First-principles data

Sr2Eu2Sb2O (I4/mmm) by r2SCAN+rVV10 (remark: the magnetic order is undecided) -> magnetic moment 2.0 μ_B/atom
Bi₂MnTe₃I₂ (R3̄m) by r2SCAN+rVV10 -> cell volume per atom 35 Å³ per atom
Ti3Fe17 (I4/mcm) by r²SCAN -> maximum local moment m_max 2.98 μ_B, spontaneous magnetization 1.95 T, abs(P(E_F)) 25 %, ferromagnetic stabilization energy relative to the lowest competing magnetic order 24 meV per magnetic atom
UNF (P4/nmm) by r²SCAN -> maximum local moment m_max 1.65 μ_B, spontaneous magnetization 0.00 T, ferromagnetic stabilization energy relative to the lowest competing magnetic order -2 meV per magnetic atom
Cs₃AuSn₄ intermetallic (Imm2) by HSE06 -> computed lowest direct bandgap 1.22 eV
strontium magnesium germanide SrMg₂Ge₂ (I4/mmm) by r²SCAN -> bulk modulus K 51 GPa
rubidium bismuth iron oxide RbBiFe₂O₅ (P2/c) by r2SCAN+U -> ΔH_f -1.7 eV atom⁻¹
LaMgAl2 (Cmcm) by r²SCAN -> cell volume per atom 24 Å³ per atom
nickel subsulfide (R32) by r²SCAN -> computed band gap E_g 0.0 eV; vs experiment: band gap = 0 eV (a metal, no gap)
manganese iron nickel nitride MnFe₆NiN₂ (Fm3̄m) by r²SCAN -> maximum local moment m_max 3.65 μ_B, spontaneous magnetization 2.13 T, abs(P(E_F)) 71 %, ferromagnetic stabilization energy relative to the lowest competing magnetic order 58 meV per magnetic atom
zirconium oxide Zr₃O (P6₃22) by PBEsol -> magnetic moment 0.0 μ_B/atom
Cs2BiInCl6 (Fm-3m) by r2SCAN+rVV10 -> cell volume per atom 35 Å³ per atom
BPH₃F₅ (P1) by r2SCAN+D4 -> density ρ 2.14 g/cm3
TmPaTc₂ intermetallic (Fm3̄m) by r²SCAN -> density ρ 12.70 g/cm3, energy above the lowest-energy combination of other phases 28 meV atom⁻¹, DOS at E_F 0.67 per eV per atom
copper zinc gallium selenide CuZnGaSe₃ (Cm) by r2SCANh -> ΔH_f -0.7 eV atom⁻¹
BiGaO3 (P4mm) by r²SCAN -> density ρ 8.46 g/cm3, energy above the lowest-energy combination of other phases 35 meV atom⁻¹, energy of cohesion 4.40 eV atom⁻¹
yttrium gallium arsenide Y₂GaAs (Pmmn) by r²SCAN -> magnetic moment 0.1 μ_B/atom
manganese beryllium silicide MnBeSi (Imm2) by r²SCAN -> cell volume per atom 10 Å³ per atom
TlAtF6 (R-3) by HSE06 -> computed band gap E_g 5.2 eV
TiTeSe (P21/m) by r2SCAN+D4 -> ΔH_f -1.1 eV atom⁻¹
titanium rhenium silicide TiReSi (P6̄2m) by r²SCAN -> rigidity modulus 143 GPa, tensile modulus 357 GPa
lanthanum chromium technetium oxide La₅Cr₃Tc₃O₁₈ (P3) by r²SCAN -> computed lowest direct bandgap 1.57 eV
cesium sodium indium chloride (Fm3̄m) by HSEsol -> computed lowest direct bandgap 4.58 eV, density ρ 3.55 g/cm3, energy above the lowest-energy combination of other phases -21 meV atom⁻¹; vs experiment: optical gap = 4.9 eV (powder, UV-vis absorption)
cobalt ultraphosphate (P2₁/c) by r2SCAN+U (remark: the magnetic order is undecided) -> magnetic moment 0.2 μ_B/atom
lithium chromium selenide LiCrSe₂ (P6₃mc) by HSE06 -> computed band gap E_g 1.4 eV
Y₂FeCo₃ intermetallic (P6₃/mmc) by PBE -> density ρ 7.22 g/cm3, energy above the lowest-energy combination of other phases 25 meV atom⁻¹, energy of cohesion 4.88 eV atom⁻¹, DOS at E_F 1.32 per eV per atom
VSbOF₅ (I4mm) by r2SCAN+U -> magnetic moment 0.1 μ_B/atom
sodium niobium selenide NaNb₃Se₆ (P6₃22) by r2SCAN+rVV10 -> ΔH_f -1.1 eV atom⁻¹
strontium iron tin oxide Sr₄Fe₃SnO₁₂ (Im3̄) by PBE -> density ρ 5.60 g/cm3, energy of cohesion 5.09 eV atom⁻¹, DOS at E_F 0.09 per eV per atom
V₂Br₅Cl (Fdd2) by r2SCAN+U+rVV10 -> ΔH_f -1.1 eV atom⁻¹
ScZr₇Co₁₆In₈ intermetallic (I4mm) by r²SCAN -> magnetic moment 0.0 μ_B/atom
indium hafnium niobium oxide InHf₂NbO₈ (P1), compare: mixture by RPBE against the same mixture -> RPBE formation energy with respect to the mixture of competing phases 24 meV atom⁻¹